Computed values

## Sr2FeO2(BO3) (space group Ima2)
r²SCAN+U results
volume: 12 Å³ per atom

## Nb$_{2}$SeTi$_{6}$ (space group P$\bar{6}$2m, No. 189)
r²SCAN+rVV10 results
density: 5.96 g/cm³
energy above competing phases: 156 meV/atom
cohesive energy: 5.25 eV/atom
states at Fermi level: 1.03 per eV per atom

## Cr$_{5}$K$_{2}$O$_{10}$ (space group C2/m, No. 12)
r²SCAN+U results
energy of formation: -2.2 eV per atom

## KInTe2 (space group I4/mcm)
HSE06 results
calculated least direct gap: 2.02 eV

## CaFeSi (space group P4/nmm), double counting: fixed, kelvin: 600
PBEsol+DMFT at 600 K with a fixed double counting, paramagnetic results
paramagnet's gap by DMFT: 0.0 eV
mass enhancement by DMFT: 1.8
electronic heat capacity coefficient γ by DMFT, per formula unit: 11.7 mJ/(mol K²)
paramagnet's largest lasting local moment along one axis by DMFT: 0.8 μB
largest instantaneous local moment along one axis by DMFT: 1.92 μB

## F$_{6}$Mn$_{2}$Tl (space group I$\bar{4}$m2, No. 119)
r²SCAN+U results
density: 5.30 g/cm³
energy above competing phases: 35 meV/atom
states at Fermi level: 0.11 per eV per atom

## CN$_{2}$Zn (space group P6$_{3}$/mmc, No. 194)
r²SCAN results
volume: 11 Å³ per atom
lab value: CN2Zn (I-42d): volume = 13.16 Å³/atom (293 K, diffraction)

## NOBr3 (space group P21/m)
r²SCAN+D4 results
volume: 28 Å³ per atom

## Na$_{2}$O$_{6}$TeTh (space group P4$_{2}$, No. 77)
r²SCAN results
net moment: 0.0 μB per atom

## BaLa2NiO5 (space group Immm)
r²SCAN+U results
density: 6.61 g/cm³
energy above competing phases: -4 meV/atom

## Mg7Zr3As4Se6 (space group R-3m), no spin
r²SCAN+rVV10 results
energy of formation: -1.3 eV per atom

## B$_{3}$N$_{6}$NaSr$_{4}$ (space group Im$\bar{3}$m, No. 229)
r²SCAN results
volume: 15 Å³ per atom
lab value: volume = 15.48 Å³/atom (diffraction)

## corundum-type Lu$_{2}$S$_{3}$
PBE results
volume: 24 Å³ per atom

## CuSbSr (space group P6$_{3}$/mmc, No. 194)
r²SCAN results
density: 5.79 g/cm³
energy above competing phases: -55 meV/atom
cohesive energy: 3.58 eV/atom

## Ga$_{4}$Hg$_{2}$Y$_{3}$ (space group P$\bar{6}$2m, No. 189)
r²SCAN results
bulk modulus: 77 GPa

## BiCrTeO6 (space group P-31c)
PBEsol+DMFT at 600 K results
magnetic ions' share of the states at the poorer edge of that gap: 24 %